Experimentally, ZnCN2 (I-42d) at ambient pressure has a volume of 13.16 Å³/atom (293 K, diffraction).
Task: estimate the r²SCAN result for ZnCN<sub>2</sub> (I-42d) (4 GPa).
Answer: average volume per atom 12.2 A^3/atom

Task: estimate the PBEsol result for InAl<sub>3</sub>Sb<sub>4</sub> (P3m1).
Answer: average volume per atom 30.6 A^3/atom